DFT results

Q: What does Boltzmann equation in PET-MAD, on a structure that the potential relaxed and DFT didn't give for MgAlSbTe in Pna2_1 (temperature: 300)?
A: The off-diagonal fraction κOD/κL at 300 K (phonon Boltzmann transport, MLFF) is 0.61 %, the proportion of heat-carrying phonon scattering due to 4-phonon interactions at 300 K (Peierls-Boltzmann equation, machine-learning force field) is 11.5 %, the MLIP-BTE mean free path Λ50 at 50% thermal conductivity accumulation at 300 K is 184.3 nm, the phonon thermal conductivity along a at 300 K from the BTE with MLIP force constants is 9.32 W m-1 K-1, the bb component of the lattice thermal conductivity tensor at 300 K (BTE with MLIP force constants) is 10.05 W m-1 K-1 and the lattice thermal conductivity along the c axis at 300 K (BTE, MLIP) is 12.23 W m-1 K-1.

Q: What does Boltzmann equation in r2SCAN give for Li2BeCl4 in Pnma (temperature: 300)?
A: The r2SCAN Boltzmann-equation mean phonon linewidth relative to frequency at 300 K is 13.10 %.

Task: estimate the r2SCAN+rVV10 result for the (0001) facet of CsK2P in P-3m1.
Answer: ionization energy 1.71 eV

Task: estimate the optB86b-vdW result for 2H-WSe2.
Answer: volume 21.0 Å3/atom
Measurements on it find a volume of 20.26 Å³/atom (diffraction).

Q: What does r2SCAN give for ZnSi2Se in R3m?
A: The heat of formation is -0.29 eV per atom.

Q: What does r2SCAN give for 2H-CuAlO2 in P6_3/mmc (temperature: 300)?
A: The κL along c at 300 K (r2SCAN-BTE) is 78.23 W m-1 K-1 and the r2SCAN lattice thermal conductivity to linear CTE ratio κL/α at 300 K is 9.74 MW/m.
In experiments on CuAlO2 (delafossite, R-3m), the thermal conductivity is 3.5 W/(m K) (298 K, bulk material).

Task: estimate the phonons alone in PBEsol, at 300 K, with spin-orbit coupling result for RbAg3Au2 in P6/mmm.
Answer: phonon contribution to the electrical resistivity at 300 K, including spin-orbit effects 8.38 μΩ-cm and electronic mean free path ℓ at T = 300 K with spin–orbit interaction 22.3 nm

Q: What does r2SCAN give for Lu2CrTh3O12 in Cm?
A: The theoretical density is 8.55 g cm⁻³, the energy above the convex hull of competing phases is 118 meV per atom and the atomisation energy per atom is 7.02 eV per atom.